{"compound": "Sn₈GeSi", "space_group": "No. 82", "method": "LDA", "electronic DOS in a window of about ±0.2 eV centered on the Fermi energy [states/eV per atom]": 0.013}
{"compound": "TlLaSSe", "space_group": "No. 187", "system": "lattice parameters set to YTlSSe values", "method": "r2SCAN", "softest optical mode frequency at q = 0 (negative if unstable) [cm⁻¹]": 40.31, "average high-frequency dielectric constant": 7.428, "directionally averaged long-wavelength refractive index": 2.725, "birefringence (n_e − n_o)": 0.139}
{"compound": "CuCsC₂", "space_group": "No. 131", "method": "r2SCAN", "volume [A^3/atom]": 28.0}
{"compound": "In₂CuAgSe₄", "space_group": "No. 82", "method": "LDA", "remark": "without LO-TO splitting", "highest Γ-point phonon frequency [cm⁻¹]": 218}
{"compound": "In₅AgS₄Se₄", "space_group": "No. 111", "method": "r2SCAN+D3(BJ)-ATM", "ΔE_f [eV/atom]": -0.69}
{"compound": "AlCoIrZr", "space_group": "No. 216", "system": "biaxially strained by +1.2% in the (001) plane", "method": "WC", "total magnetic moment per atom [Bohr magnetons per atom]": 0.25}
{"compound": "Be₃Mg₃Se₄Te₂", "space_group": "No. 156", "method": "HSE06", "ΔE_f [eV/atom]": -0.91}
{"compound": "LaLiNI", "space_group": "No. 160", "method": "MGGAC", "average electron effective mass [m_e]": 0.90}
{"compound": "BaSrSn2N4", "space_group": "I-4", "method": "rev-vdW-DF2", "hole conductivity effective mass (directional harmonic mean) [m_e]": 1.101}
{"compound": "Mg2Hg4Se5S", "space_group": "Cm", "system": "-0.75% biaxial strain in the (100) plane", "method": "HSE06", "unit cell dimension a [Å]": 7.463, "unit-cell parameter b [Å]": 12.74, "unit-cell parameter c [Å]": 6.952, "ρ_calc [g/cm3]": 6.421, "average nearest-neighbour interatomic distance [Å]": 2.558, "minimum first-shell distance around Se [Å]": 2.570}
{"compound": "MgCa₂NSb", "space_group": "No. 123", "method": "optPBE-vdW", "ΔE_f [eV/atom]": -1.05}
{"compound": "white tin (elemental tin)", "system": "biaxially strained by +1.6% in the (100) plane", "method": "MACE-MPA-0 (machine-learned potential)", "strain-induced change in total energy [meV atom⁻¹]": 2.578, "mean in-plane stress σ_∥ (positive = tensile) [GPa]": 0.819}
{"compound": "CeCoGe3", "space_group": "I4mm", "system": "+0.5% uniaxial strain along [100]", "method": "r2SCAN", "computed E_g [eV]": 0.00, "measured": "unstrained CeCoGe3 (I4mm): band gap 0 eV (a metal, no gap)"}
{"compound": "In₂BaP₂", "space_group": "No. 166", "method": "HSE06", "computed E_g [eV]": 0.64}
{"compound": "Sc3RhZn2", "space_group": "P4/mmm", "method": "r2SCAN", "electronic DOS in a window of about ±0.4 eV centered on the Fermi energy [states/eV per atom]": 0.621}
{"compound": "Pt₁₀TaHf", "space_group": "No. 12", "system": "under biaxial strain of -3% in the (001) plane, other dimensions fixed", "method": "r2SCAN", "remark": "without LO-TO splitting", "highest Γ-point phonon frequency [cm⁻¹]": 213}
{"compound": "CdAg₂SiSTe₃", "space_group": "No. 8", "method": "r2SCAN", "softest optical mode frequency at q = 0 (negative if unstable) [cm⁻¹]": 30.54}
{"compound": "CV₂", "space_group": "No. 164", "system": "uniaxial [0001] strain of +3%", "method": "AM05", "remark": "doubtful", "mean Fermi speed [10⁵ m/s]": 2.014}
{"compound": "Zn₃MgO₄", "space_group": "No. 115", "system": "biaxially strained by +2% in the (001) plane", "method": "PBEsol", "remark": "without LO-TO splitting", "highest Γ-point phonon frequency [cm⁻¹]": 573}
{"compound": "SnZr₈Ge₃", "space_group": "No. 107", "method": "PBEsol", "ΔE_f [eV/atom]": -0.67}
{"compound": "Cr3Si", "space_group": "Fm-3m", "system": "-1.6% uniaxial strain along [001]", "method": "PBEsol+DMFT", "maximum long-time d-shell magnetic moment in the paramagnetic phase [Bohr magnetons]": 0.597, "largest equal-time local magnetic moment of any d shell [Bohr magnetons]": 2.090, "mass enhancement m*/m": 1.599}
{"compound": "BTeF", "space_group": "No. 160", "method": "rev-vdW-DF2", "softest optical mode frequency at q = 0 (negative if unstable) [cm⁻¹]": 181.3}
{"compound": "Mg₄Cd₂S₅Se", "space_group": "No. 160", "method": "vdW-DF3-opt1", "volume [A^3/atom]": 23.9}
{"compound": "Cr3N2", "space_group": "R-3m", "system": "-2.4% uniaxial strain along [1-100]", "method": "PBEsol+DMFT", "maximum long-time d-shell magnetic moment in the paramagnetic phase [Bohr magnetons]": 0.282, "largest equal-time local magnetic moment of any d shell [Bohr magnetons]": 1.951, "mass enhancement m*/m": 1.378}
{"compound": "Ti8In", "space_group": "I4/mmm", "method": "PET-OMat-S (machine-learned potential)", "compression modulus [GPa]": 99}
{"compound": "Ti₂Na₂RbCsO₆", "space_group": "No. 38", "system": "uniaxially strained by +3.6% along [100], zero transverse strain", "method": "PBEsol", "softest optical mode frequency at q = 0 (negative if unstable) [cm⁻¹]": 38.11, "average high-frequency dielectric constant": 3.535, "directionally averaged long-wavelength refractive index": 1.880}
{"compound": "GaCa₃O", "space_group": "No. 221", "system": "biaxially strained by -1.6% in the (001) plane", "method": "r2SCAN", "computed E_g [eV]": 0.00}
{"compound": "NiCaF₆", "space_group": "No. 148", "system": "uniaxial [11̄00] strain of +3%", "method": "PBEsol", "softest optical mode frequency at q = 0 (negative if unstable) [cm⁻¹]": 101.7, "average high-frequency dielectric constant": 2.907, "directionally averaged long-wavelength refractive index": 1.705}
{"compound": "Cu₃Ta₄", "space_group": "No. 191", "method": "HSEsol", "computed E_g [eV]": 0.00}
{"compound": "Al₅InAs₆", "space_group": "No. 146", "method": "PBEsol", "volume [A^3/atom]": 23.7}
{"compound": "antifluorite disodium sulfide", "space_group": "No. 225", "method": "LDA", "volume [A^3/atom]": 21.7, "measured": "volume 23.39 Å³/atom (diffraction)"}
{"compound": "MgCaCs₂I₂Br₄", "space_group": "No. 139", "method": "PBEsol", "average high-frequency dielectric constant": 3.497, "directionally averaged long-wavelength refractive index": 1.870, "birefringence (n_e − n_o)": 0.036}